Computed values

At the DFT-PBEsol level, BaB6 [Pm-3m] shows a volume of 10.9 Å³/atom. Experimentally, it has a volume of 11.11 Å³/atom (diffraction). According to SevenNet-l3i5 (machine-learned potential), MgNa$_4$Ge$_2$Se$_6$ [#5] has a volume of 25.1 Å³/atom. According to HSE06+D3, SbSe$_2$ [#12] has a volume of 28.5 Å³/atom. According to BEEF-vdW, In$_2$Ti$_3$ZrHf$_2$ [#69] has a volume of 20.2 Å³/atom. At the PET-OMAD-S+D3(BJ) (machine-learned potential) level, Hg$_6$Mg$_4$Te$_5$S$_3$Se$_2$ [#5] shows a volume of 28.4 Å³/atom. According to DFT-PBEsol, Nb$_2$Te$_3$ [#11] has a volume of 23.5 Å³/atom. At the DFT-PBEsol level, BiGaZn [#216] shows a volume of 23.5 Å³/atom. According to DFT-r2SCAN, RhLaPF [#129] has a volume of 16.9 Å³/atom. According to SOGGA, Ga$_2$Pd$_2$GdSi [#65] has a volume of 16.6 Å³/atom. At the DFT-r2SCAN level, Bi2SOTe [I-4m2] shows a volume of 24.1 Å³/atom. According to DFT-PBEsol, BiInF6 [R-3] has a volume of 18.4 Å³/atom. At the MACE-MPA-0 (machine-learned potential) level, Ga$_2$PSb [#26] shows a volume of 25.0 Å³/atom. According to DFT-r2SCAN, SrBaPo$_2$ [#123] has a volume of 43.6 Å³/atom. According to PET-OMat-S (machine-learned potential), VMn$_2$Ca$_2$O$_8$ [#5] has a volume of 12.2 Å³/atom. At the CHGNet 0.3.0 (machine-learned potential) level, Pd [Fm-3m] shows a volume of 15.4 Å³/atom. Experimentally, it has a volume of 14.71 Å³/atom (diffraction). According to PET-OMat-S (machine-learned potential), SnBa$_2$TeS$_6$ [#31] has a volume of 27.6 Å³/atom. According to DFT-r2SCAN, GaZr$_2$B [#166] has a volume of 17.7 Å³/atom. At the DFT-r2SCAN level, Zn$_4$CuHf$_5$ [#123] shows a volume of 17.5 Å³/atom. At the DFT-PBEsol level, Co$_3$Rh$_2$Ru$_2$ [#160] shows a volume of 12.4 Å³/atom. At the PET-OMat-S (machine-learned potential) level, In$_2$AlPt$_2$ [#8] shows a volume of 19.5 Å³/atom. According to rVV10, GaYCl$_4$ [#12] has a volume of 28.8 Å³/atom. At the DFT-r2SCAN level, AlSc$_3$Ge$_2$Se$_2$ [#139] shows a volume of 20.5 Å³/atom. At the r2SCAN+D3(BJ)-ATM level, Cu$_3$Mg$_3$Ca [#176] shows a volume of 18.9 Å³/atom. According to r2SCAN+rVV10, Rh4NiZn [C2/m] has a volume of 13.0 Å³/atom. At the DFT-PBEsol level, Pd$_8$Mo [#139] shows a volume of 14.5 Å³/atom. According to DFT-r2SCAN, Zn$_5$MgS$_2$Se$_4$ [#8] has a volume of 22.2 Å³/atom. At the PET-OMAD-S (machine-learned potential) level, HgZn$_2$CdSe$_3$Te [#8] shows a volume of 26.7 Å³/atom. At the HISS level, MnP-type palladium monosilicide [#62] shows a volume of 14.5 Å³/atom. Experimentally, PdSi (Pnma) has a volume of 14.51 Å³/atom (diffraction). According to DFT-r2SCAN, SnZr$_2$ [#140] has a volume of 22.9 Å³/atom. At the DFT-r2SCAN level, AgCo [#164] shows a volume of 14.2 Å³/atom. According to AM05, SnIn$_3$Sr$_3$Ge$_2$H$_3$ [#146] has a volume of 22.2 Å³/atom. According to DFT-r2SCAN, Al$_4$Mn$_5$Ta [#123] (remark: doubtful) has a volume of 14.4 Å³/atom.